Crystal  Symmetry  Functional  Volume [Å³ per atom]  lab value
zirconium(IV) oxide  #129  PBE  10.7  ZrO2 (P21/c): volume = 11.72 Å³/atom (diffraction)
LiLu  Pm-3m  r²SCAN  23.8  -
SrHg3  #194  PBE  28.3  -
Ba3USb3  #161  PBE  37.9  -
KMg2Fe3S7  #160  r²SCAN  22.6  -
Th6AlGe2  #140  r²SCAN  28.2  -
KLi2Bi  #59  PBE  29.7  -
Ca4FeO5  #8  r2SCAN+U  13.0  -
TaIr7  #69  r²SCAN  14.6  -
CuHg2AsSe4  #8  r2SCAN+rVV10  26.0  -
quaternary Heusler MnFeCoGa  #216  r²SCAN  12.1  -
RbAgSe  #194  r2SCAN+rVV10  28.8  -
LaBC5  #63  r²SCAN  11.8  -
C14 CaMg2  -  PBE  28.3  volume = 28.62 Å³/atom (diffraction)
KB2F7  C2  PBE  19.9  -
SrEuSe2  I41/amd  r²SCAN  29.9  -
CoSiO3  C2/c  r2SCAN+U  10.4  CoSiO3 (Pbca): volume = 10.62 Å³/atom (diffraction)
MnPdF4  #109  r2SCAN+U  13.6  -
Nd3B2N4  #71  PBE  13.6  -
Hf4Nb2O13  Ima2  HSE06  10.5  -
Na2CdS2  #15  r²SCAN  24.3  -
strontium zinc oxysulfide  #186  r2SCAN+rVV10  18.9  -
Ba2ZnF6  #164  PBE  15.1  -
chromium disilicide  #139  PBE  11.9  CrSi2 (P6422): volume = 12.02 Å³/atom (diffraction)
PbCl2  P-6  r2SCAN+rVV10  26.2  PbCl2 (Pnma): volume = 25.91 Å³/atom (diffraction)
Hf3Ni3GaSi2  #189  r²SCAN  14.7  -
CaAlGeH  #156  PBE  17.9  -
InCrSe3  #160  r2SCAN+rVV10  24.5  -
MgAs2  #98  r2SCAN+rVV10  23.9  -
KHgBi  #187  r2SCAN+rVV10  36.8  -
FeTiNbO6  #102  r2SCAN+U  10.9  -
ThZrO4  P21/c  r²SCAN  13.2  -